Simulation summary

1. Ti3Al2O [No. 213]: HSE calculated electronic band gap 0.0 eV
2. ZrNbSi [No. 139]: r²SCAN calculated electronic band gap 0.0 eV
3. TlIn3Se4 [No. 97]: HSE calculated electronic band gap 0.6 eV
4. YAlSe3 [No. 62]: HSE calculated electronic band gap 1.4 eV
5. Ba2Ag2Te3 [No. 12]: HSE calculated electronic band gap 1.9 eV
6. TmOF [No. 14]: HSE (remark: 4f levels left out) calculated electronic band gap 6.7 eV
7. monoclinic AlNbO4 [C2/m]: DD-RSH-CAM with spin-orbit coupling calculated electronic band gap 6.6 eV
8. Bi3TeSe2 [P-3m1]: HSE06+D3 calculated electronic band gap 0.0 eV
9. Ba3Au4Sn4 [Immm]: GGA-PBEsol calculated electronic band gap 0.0 eV
10. CsCuO [No. 63]: TASK calculated electronic band gap 2.1 eV
11. chalcopyrite copper gallium disulfide: HSE calculated electronic band gap 2.1 eV [experiment: band gap 2.4 eV (chalcopyrite, 300 K)]
12. Zr5Sn3 [No. 193]: r²SCAN calculated electronic band gap 0.0 eV [experiment: band gap 0 eV (a metal, no gap)]